Computed values

CoNi₃Si₈ (Cmmm, No. 65), uniaxially strained by -1.5% along [001] by MACE-MPA-0 (machine-learned potential) → cell volume per atom 13 Å3/atom
CdSnSb₂ (I4̄2d, No. 122) by r2SCAN → cell volume per atom 35 Å3/atom
zinc blende InN by r2SCAN → cell volume per atom 16 Å3/atom [measured: InN (P63mc): volume 15.39 Å³/atom (diffraction)]
TiWN2 (P3m1) by PBE → cell volume per atom 12 Å3/atom